According to PET-OMAD-S (machine-learned potential), L10 AuCu (#123) (+2% uniaxial strain along [100]) (remark: without LO-TO splitting) has a highest-frequency Γ mode without LO–TO splitting of 197 cm^-1.
According to EAM (force field), TaWMo4 (Cmmm) (-1% biaxial strain in the (010) plane) (remark: without LO-TO splitting) has a highest-frequency Γ mode without LO–TO splitting of 275 cm^-1.
At the r2SCAN meta-GGA level, CsRb3K2Tl2Te4 (Pm) (remark: without LO-TO splitting) shows a highest-frequency Γ mode without LO–TO splitting of 122 cm^-1.
According to DFT (PBEsol), scheelite-type ScVO4 (#88) (+2% biaxial strain in the (110) plane, other dimensions held) (remark: without LO-TO splitting) has a highest-frequency Γ mode without LO–TO splitting of 806 cm^-1. Measurements on unstrained ScVO4 (I41/a) find a highest zone-centre phonon of 826.1 cm⁻¹ (powder, Raman).
At the SevenNet-l3i5 (machine-learned potential) level, BiMoN3 (#63) (remark: without LO-TO splitting) shows a highest-frequency Γ mode without LO–TO splitting of 798 cm^-1.
According to DFT (PBEsol), K2PdSe2 (#36) (remark: without LO-TO splitting) has a highest-frequency Γ mode without LO–TO splitting of 238 cm^-1.
According to MACE-MPA-0 (machine-learned potential), Zn2Mn2S3Te (#6) (remark: without LO-TO splitting) has a highest-frequency Γ mode without LO–TO splitting of 309 cm^-1.
According to DFT (PBEsol), BiInO3 (Pna21) (remark: without LO-TO splitting) has a highest-frequency Γ mode without LO–TO splitting of 569 cm^-1.
According to HSE06 hybrid DFT, Mg2YRu2 (I4/mmm) (remark: without LO-TO splitting) has a highest-frequency Γ mode without LO–TO splitting of 319 cm^-1.
According to HSE06 hybrid DFT, AgCd2InS4 (I-42m) (at 1.5 GPa) (remark: without LO-TO splitting) has a highest-frequency Γ mode without LO–TO splitting of 326 cm^-1.
At the r2SCAN meta-GGA level, Mn2AlB2 MAB phase (remark: without LO-TO splitting) shows a highest-frequency Γ mode without LO–TO splitting of 920 cm^-1.
According to r2SCAN meta-GGA, HfZrMoNi (#99) (remark: without LO-TO splitting) has a highest-frequency Γ mode without LO–TO splitting of 217 cm^-1.
According to rVV10, bismuthinite (Bi2S3) (+1.5% biaxial strain in the (100) plane) (remark: without LO-TO splitting) has a highest-frequency Γ mode without LO–TO splitting of 278 cm^-1.
At the DFT (PBEsol) level, Lu4SnC2P (#187) (remark: without LO-TO splitting) shows a highest-frequency Γ mode without LO–TO splitting of 512 cm^-1.
At the MACE-MPA-0 (machine-learned potential) level, ZrVN (P3m1) (remark: without LO-TO splitting) shows a highest-frequency Γ mode without LO–TO splitting of 337 cm^-1.
At the DFT (PBEsol) level, Ni2In-type MnCoGe (remark: without LO-TO splitting) shows a highest-frequency Γ mode without LO–TO splitting of 301 cm^-1.
According to HSE06 hybrid DFT, La2PdCuGe2 (#187) (remark: without LO-TO splitting) has a highest-frequency Γ mode without LO–TO splitting of 220 cm^-1.
At the EAM (force field) level, ZrNi6Al (#123) (at 16 GPa) (remark: without LO-TO splitting) shows a highest-frequency Γ mode without LO–TO splitting of 382 cm^-1.
According to DFT (PBEsol), Ca2MoCuN2 (#47) (remark: doubtful: it relaxed to a cell whose proportions differ from the given one's by over 8%; without LO-TO splitting) has a highest-frequency Γ mode without LO–TO splitting of 785 cm^-1.
According to PET-OMat-S+D3(BJ) (machine-learned potential), BiSb3Se4Te2 (#6) (remark: without LO-TO splitting) has a highest-frequency Γ mode without LO–TO splitting of 180 cm^-1.
At the PET-OMat-S (machine-learned potential) level, ZrZnIn2 (#123) (remark: without LO-TO splitting) shows a highest-frequency Γ mode without LO–TO splitting of 190 cm^-1.
At the r2SCAN meta-GGA level, FeSi (Pm-3m) (+1% biaxial strain in the (110) plane) (remark: without LO-TO splitting) shows a highest-frequency Γ mode without LO–TO splitting of 349 cm^-1. Experiment gives unstrained FeSi (cubic B20, P213) a highest zone-centre phonon of 454 cm⁻¹ (single crystal, 4 K, far-infrared reflectivity).
At the DFT-LDA level, In2Se (#164) (-1.5% biaxial strain in the (11-20) plane, other dimensions held) (remark: without LO-TO splitting) shows a highest-frequency Γ mode without LO–TO splitting of 144 cm^-1.
At the r2SCAN meta-GGA level, ordered InAs0.8Sb0.2 (#82) (remark: without LO-TO splitting) shows a highest-frequency Γ mode without LO–TO splitting of 220 cm^-1.
According to DFT (PBEsol), CdBiP (#5) (remark: without LO-TO splitting) has a highest-frequency Γ mode without LO–TO splitting of 408 cm^-1.
At the SevenNet-l3i5 (machine-learned potential) level, Au4Pd3 (#139) (remark: without LO-TO splitting) shows a highest-frequency Γ mode without LO–TO splitting of 154 cm^-1.
At the rigid-ion Morse (force field) level, BaMg4O5 (#12) (remark: without LO-TO splitting) shows a highest-frequency Γ mode without LO–TO splitting of 698 cm^-1.
At the r2SCAN meta-GGA level, Si3C (#44) (-4.5% biaxial strain in the (001) plane, other dimensions held) (remark: without LO-TO splitting) shows a highest-frequency Γ mode without LO–TO splitting of 726 cm^-1.
At the DFT (PBEsol) level, MgZnIn4O8 (#216) (remark: without LO-TO splitting) shows a highest-frequency Γ mode without LO–TO splitting of 578 cm^-1.
According to CHGNet 0.3.0 (machine-learned potential), anti-ThCr2Si2-type Gd2BiO2 (-1% biaxial strain in the (001) plane) (remark: without LO-TO splitting) has a highest-frequency Γ mode without LO–TO splitting of 437 cm^-1.
According to HSE06 hybrid DFT, CaMgZn2Al (#119) (+1.5% biaxial strain in the (001) plane, other dimensions held) (remark: without LO-TO splitting) has a highest-frequency Γ mode without LO–TO splitting of 249 cm^-1.
At the HISS level, ScTiNO2 (#24) (remark: without LO-TO splitting) shows a highest-frequency Γ mode without LO–TO splitting of 931 cm^-1.